DFT results

| Compound | Symmetry | System | Functional | Remark | Result | measured |
|---|---|---|---|---|---|---|
| YAl3O6 | R3 | - | MACE-MPA-0 (machine-learned potential) | - | compression modulus 184 GPa | - |
| SnO | - | sheet, +2% biaxial strain in its plane | DFT (PBEsol) | - | CBM depth below vacuum 2.64 eV | - |
| RuNbN2 | P2/m, no. 10 | - | PET-OMat-S (machine-learned potential) | - | lowest zone-centre optic mode frequency (negative when imaginary) -226.1 cm^-1 | - |
| ScN | P63/mmc, no. 194 | ε_biax = -0.75% in the (0001) plane | DFT (PBE) | - | average volume per atom 13.4 Å3/atom | unstrained ScN (Fm-3m): volume 11.46 Å³/atom (diffraction) |
| Al4Se3S | P3m1 | - | r2SCAN+D3(BJ) | - | average volume per atom 24.0 Å3/atom | - |
| Pb4SSeTe2 | Pmm2, no. 25 | ε_biax = -0.8% in the (010) plane | r2SCAN meta-GGA | - | average volume per atom 31.0 Å3/atom | - |
| AgCl | P63/mmc, no. 194 | - | r2SCAN meta-GGA | - | mass per unit volume 4.709 g/cm3; nearest-neighbor distance averaged over all atoms 2.609 Å; a-axis length 4.518 Å; c-axis lattice parameter 5.717 Å; mean Ag-site bond distance (CN = 4) 2.671 Å | AgCl (Fm-3m): density 5.589 g/cm³ (273 K, given as specific gravity) |
| ZnSnO2 | P4mm, no. 99 | - | rVV10 | - | mass per unit volume 5.160 g/cm3; nearest-neighbor distance averaged over all atoms 2.091 Å; a-axis length 3.920 Å; c-axis lattice parameter 4.527 Å; mean Zn-site bond distance (CN = 4) 2.035 Å | - |
| gray Se | - | at 6 GPa | PBE+D3 | - | average volume per atom 21.6 Å3/atom | Se (P3121) at ambient pressure: volume 27.26 Å³/atom (diffraction) |
| BaSrCuO3 | Imm2, no. 44 | - | DFT (PBE) | - | DOS near EF (about ±0.2 eV) 0.119 states/eV per atom | - |
| Hf4ZrSe10 | - | ultrathin sheet | r2SCAN meta-GGA | - | ionisation energy 5.95 eV | - |
| CuInO2 | P3m1, no. 156 | lattice parameters set to CuGaO2 values | RPBE | - | calculated energy band gap 0.00 eV | - |
| HfZrO4 | P-4m2, no. 115 | ε_biax = -1.2% in the (001) plane | DFT (PBEsol) | without LO-TO splitting | highest optical phonon frequency at Γ 681 cm^-1 | - |
| Ba4PbO5 | I4/mmm, no. 139 | - | DFT (PBE) | - | reciprocal of the direction-averaged inverse hole effective mass 0.460 m_0 | - |
| Sr2TiMoO6 | P4/mmm, no. 123 | - | CHGNet 0.3.0 (machine-learned potential) | - | C44 43.29 GPa; Poisson's ratio νH in the Hill approximation 0.344; longitudinal wave velocity of the polycrystalline aggregate 6.295 km/s; vt (polycrystal) 3.073 km/s; Debye temperature from elastic wave velocities 437.6 K | - |
| ZrTi3NbN5 | I4mm | +3% biaxial strain in the (001) plane | PET-OMat-S (machine-learned potential) | - | strain-induced change in total energy 30.52 meV/atom; average in-plane normal stress (+ tensile, − compressive) 14.56 GPa | - |